Simulation summary

r2SCAN meta-GGA gives Li4Sr4Bi3Sb (space group I4mm) a calculated Eg of 1.05 eV. r2SCAN meta-GGA predicts that WHf3S4Se4 (space group Cm) (Cm chemical order, 33% hetero-pairs) has a formation energy from the elements of -1.35 eV/atom. r2SCAN meta-GGA predicts that CoPt6Sn (space group P4/mmm) (-1% isotropic strain within the (001) plane) has a net spin moment of 0.47 μ_B/atom. DFT (PBEsol) predicts that SmCoSi (space group P4/nmm) (under an applied pressure of 9 GPa) has a unit-cell parameter a of 3.787 Å, a c of 6.686 Å, a mass density of 8.221 g/cc, a mean nearest-neighbour distance of 2.462 Å, a d_min(Si–first shell) of 2.239 Å and a longest Si–X distance (X = first-shell neighbor) of 2.239 Å. Experiment gives SmCoSi (P4/nmm) at ambient pressure a = 4.01, c = 6.776 Å. HSE06 hybrid DFT gives Pd5PbSb (space group P4/mmm) a calculated Eg of 0.00 eV. LC-ωPBE predicts that C6H8Al2O4 (space group P-1) (under an applied pressure of 3 GPa) has a calculated Eg of 8.87 eV. DFT-LDA predicts that Pt5PbGe (space group P4/mmm) has a volume of 16.2 Å³/atom. HSE06 hybrid DFT predicts that ZnSnBi2 (space group Pmmn) ([001] axis strained by +2%, remaining dimensions unchanged) has a DOS within ~0.2 eV of EF of 0.397 states/eV per atom. GLLB-SC gives Mg2Al2Se5 (space group P-3m1) (under an applied pressure of 2 GPa) a hole effective mass (harmonic mean over directions) of 0.724 m_e. DFT (PBEsol) predicts that LuAlB2O6 (space group R-3) (+2.4% isotropic strain within the (0001) plane) has a median energy of optical excitations of 10.93 eV, a strain energy of 13.22 meV per atom and an average in-plane stress (σxx + σyy)/2 (tensile > 0) of 9.462 GPa. HSEsol gives CdMg7S6Se2 (space group P3m1) (+3% biaxial strain in the (0001) plane, other dimensions held) a calculated Eg of 3.14 eV. PET-OMat-S (machine-learned potential) predicts that Mn2Fe4PdNi5 (space group Pmm2) has a formation energy from the elements of -0.03 eV/atom. BEEF-vdW predicts that Mn2IrCo2PdGa2 (space group P-4m2) (remark: doubtful: it includes the strain energy of another functional's geometry) has a formation energy from the elements of -0.31 eV/atom. HSE06 hybrid DFT gives Pt4Co4Ga (space group I4/mmm) a net spin moment of 1.04 μ_B/atom. DFT (PBEsol) gives ZnYGaSe2Te2 (space group C2) (remark: without LO-TO splitting) a highest Γ-point phonon frequency of 251 cm⁻¹. SevenNet-l3i5+D3(BJ) (machine-learned potential) predicts that Ca2NbN3 (space group C2/c) (-3% isotropic strain within the (010) plane) has a strain energy of 13.26 meV per atom and an average in-plane stress (σxx + σyy)/2 (tensile > 0) of -4.581 GPa. HSE06 hybrid DFT predicts that Ca2MnN3 (space group P-1) has a maximum local spin moment of 1.560 μ_B. DFT (PBEsol) gives LiZn2AlSe4 (space group I-4) an elastic constant C13 of 42.49 GPa, an elastic constant C33 of 73.22 GPa, an elastic constant C44 of 29.91 GPa, a ν (Hill average) of 0.310, a longitudinal acoustic velocity (polycrystalline average) of 4.321 km/s and a polycrystalline transverse sound velocity of 2.268 km/s. DFT (PBEsol) predicts that LiVIrAl (space group F-43m) (remark: without LO-TO splitting) has a highest Γ-point phonon frequency of 481 cm⁻¹. HSE06 hybrid DFT gives CdZnGeSe4 (space group I-4) (-1.5% biaxial strain in the (001) plane) a volume of 25.6 Å³/atom. r2SCAN meta-GGA predicts that LiZr3C2 (space group P6_3/mmc) (lattice fixed to that of MgZr3C2) has a DOS within ~0.4 eV of EF of 0.550 states/eV per atom. r²SCAN+D3(BJ) gives C8H6ClN (space group P-1) (remark: doubtful) a hole effective mass (harmonic mean over directions) of 8.193 m_e. DFT (PBEsol) gives Cs2RuCl5Br (space group I4mm) (uniaxial [100] strain of -1.5%) a volume of 29.2 Å³/atom. r2SCAN meta-GGA gives HfSiO4 (space group Cmmm) (-1.2% isotropic strain within the (010) plane) an average electron effective mass of 0.59 m_e. DFT (PBEsol) predicts that HfSnO4 (space group P-4m2) (under an applied pressure of 3 GPa) has a volume of 11.0 Å³/atom. rMS-RPBEl predicts that K3AlF6 (space group I4/m) (remark: doubtful: it includes the strain energy of another functional's geometry) has a formation energy from the elements of -3.01 eV/atom. As measured, K3AlF6 (I41/a) has a formation enthalpy of -3330 kJ/mol (298 K, thermochemical tables). DFT-LDA gives ordered MnIn0.5Ga0.5 (space group P4/mmm) a formation energy from the elements of 0.19 eV/atom. HSE06 hybrid DFT gives NbSe2 (space group P4_2/mnm) a DOS within ~0.2 eV of EF of 0.450 states/eV per atom. PET-MAD-S 1.6 (machine-learned potential) predicts that TiNbN2 (space group P4/mmm) (-0.8% biaxial strain in the (001) plane) has a strain energy of 2.660 meV per atom and an average in-plane stress (σxx + σyy)/2 (tensile > 0) of -5.337 GPa. PBEsol+U gives UCd2P2O10 (space group C2/m) a lowest q = 0 optical phonon frequency ν_opt (minus sign if imaginary) of 49.48 cm⁻¹. HSE06 hybrid DFT gives K2AgAuTe2 (space group C2/m) a calculated lowest direct band-gap energy E_dir of 2.953 eV and a hole effective mass (harmonic mean over directions) of 0.710 m_e. PET-MAD-S 1.6+D3(BJ) (machine-learned potential) gives GeF4 (space group C2/c) a volume of 13.8 Å³/atom. In experiments on GeF4 (I-43m), the volume is 16.50 Å³/atom (diffraction).